Calculated properties

orthorhombic CrNiO₄Rb₃ (Cmcm, No. 63) by PBE+U → formation energy -1.5 eV/atom
CrSBr, sheet by DFT (PBE) → largest atomic spin magnetic moment 2.921 μB
monoclinic NiO₈Si₂Sr₃ (C2/c, No. 15) by PBE+U → largest atomic spin magnetic moment 1.820 μB
orthorhombic B₃Ru₃Ta₂V (Pmma, No. 51) by DFT (PBE) → magnetic moment per atom 0.0 Bohr magnetons per atom
tetragonal As₃Ga₂In (I-4m2, No. 119), under biaxial strain of +0.8% in the (001) plane by RPBE → softest optical mode frequency at q = 0 (negative if unstable) 58.19 cm^-1
fcc Pd by DFT (r2SCAN) → polycrystalline transverse sound velocity 1.902 km s⁻¹, θD from elastic constants 260.0 K [experiment: transverse speed of sound = 1900 m/s (fcc), Debye temperature = 275 K (from elastic constants, elastic constants extrapolated to 0 K)]
tetragonal Al₃Ir₂Rh (P4/mmm, No. 123) by DFT (PBE) → G_Hill 107.7 GPa, VRH Young's modulus 277.4 GPa, elastic modulus C11 345.3 GPa, elastic modulus C12 153.6 GPa, elastic modulus C13 160.3 GPa, elastic modulus C33 329.1 GPa
trigonal Ge₂SbScTe₅ (P3m1, No. 156), under biaxial strain of -1% in the (0001) plane by DFT (PBEsol) → calculated minimum direct energy gap 0.412 eV
monoclinic Bi₂O₈WZr (C2, No. 5), +2.4% (010) biaxial strain, out-of-plane dimension fixed by DFT (PBE) (remark: doubtful) → electron effective mass m* 0.86 m_e
monoclinic ordered In₀.₅Al₀.₅N (Cm, No. 8) by DFT (PBEsol) → calculated electronic band gap 1.2 eV [experiment: In0.5Al0.5N (alloy, wurtzite, P63mc): optical gap = 2.56 eV (film, sputtered on sapphire, degenerate n-type 10^20-10^21 cm-3, Burstein-Moss shifted)]
CdInAlO4 (R3m), +2% uniaxial strain along [0001] by DFT (PBE) → unit cell dimension a 3.338 Å, c 27.82 Å, ρ_calc 5.907 g/cm3, mean NN distance 2.031 Å, shortest Al–X distance (X in the first shell) 1.877 Å, average transverse strain -0.713 %
double perovskite AlH₆LiNa₂, ε_[110] = -1%, uniaxial by DFT (r2SCAN) (remark: doubtful) → electron effective mass m* 0.53 m_e
SnHfS2Te2 (Pm) by PBE+D3(BJ) → mean distance between the hafnium site and the 3 closest atoms 2.493 Å
fcc Ir (Fm-3m, No. 225) by WC → atomic volume 14 Å3/atom [experiment: volume = 14.15 Å³/atom (diffraction)]
orthorhombic NbSi₄TaTi₂ (Pmmm, No. 47), pressure: 2.5 GPa by LAK → electronic DOS in a window of about ±0.2 eV centered on the Fermi energy 0.471 states/eV per atom
hexagonal GaLu₂O₆Sc (P-6m2, No. 187) by MACE-MPA-0+D3(BJ) (machine-learned potential) → G_Hill 74.96 GPa, VRH Young's modulus 195.4 GPa, elastic modulus C11 260.8 GPa, elastic modulus C12 134.5 GPa, elastic modulus C13 120.3 GPa, elastic modulus C33 227.3 GPa
Ta2CN (P3m1) by PET-OMAD-S (machine-learned potential) → atomic volume 13 Å3/atom
rhombohedral C₂Ge₂Si₃Zr (R3m, No. 160) by rVV10 → calculated electronic band gap 0.0 eV
cubic MgS (F-43m, No. 216) by PBE+D3 (remark: without LO-TO splitting) → highest Γ-point phonon frequency 337 cm^-1 [experiment: MgS (Fm-3m): highest zone-centre phonon = 240 cm⁻¹ (infrared spectroscopy)]
rhombohedral Cd₂Mg₅O₇ (R-3m, No. 166) by MACE-MPA-0 (machine-learned potential) → softest optical mode frequency at q = 0 (negative if unstable) 59.20 cm^-1
monoclinic Al₃In₂N₈Y₃ (Cm, No. 8), under biaxial strain of -0.8% in the (001) plane by DFT (PBEsol) → atomic volume 12 Å3/atom
CdI2-type PtSe₂ by optB88-vdW (remark: without LO-TO splitting) → highest Γ-point phonon frequency 215 cm^-1
KNbH3 (Pm-3m) by DFT (r2SCAN) (remark: without LO-TO splitting) → highest Γ-point phonon frequency 1343 cm^-1
tetragonal HfO₈Si₂Zr (P422, No. 89) by DFT (PBE) → ρ_calc 6.371 g/cm3, mean NN distance 1.767 Å, unit cell dimension a 5.105 Å, c 4.539 Å, mean distance between the silicon site and the 4 closest atoms 1.678 Å
cubic CdGa₄O₈Zn (F-43m, No. 216), pressure: 20 GPa by DFT (PBEsol) → calculated electronic band gap 2.5 eV
Ca2GeO4 (P21/c) by PBE+D3(BJ) → calculated minimum direct energy gap 3.925 eV
4H-Ge (P6₃/mmc, No. 194), sheared by +3.6% between the [1-100] and [11-20] axes by DFT (PBE) → softest optical mode frequency at q = 0 (negative if unstable) 46.19 cm^-1
monoclinic Ge₄Sn₃Te₇ (C2/m, No. 12), +3% (010) biaxial strain, out-of-plane dimension fixed by DFT (r2SCAN) → half-trace of the in-plane stress tensor (compression negative) 2.344 GPa
ilmenite-type O₃SiZn by DFT (PBE) (remark: doubtful: it includes the strain energy of another functional's geometry) → formation energy -2.1 eV/atom [experiment: O3SiZn (phase not stated): formation enthalpy = -1260 kJ/mol, or -2.612 eV/atom (298 K)]
W2VS4Se2 (Cm) by PBE+D3(BJ) → total density of states (TDOS) at EF 0.429 states/eV per atom
tetragonal GaIn₂PSb₂ (I-4m2, No. 119), ε_[001] = +2%, uniaxial by DFT (PBEsol) → E_strain 1.875 meV per atom, uniaxial normal stress (compression negative) 1.046 GPa
rhombohedral BInPSb (R3m, No. 160) by optB88-vdW → hole effective mass (harmonic mean over directions) 0.124 m_e, G_Hill 42.58 GPa, VRH Young's modulus 105.6 GPa, elastic modulus C11 127.2 GPa, elastic modulus C12 35.37 GPa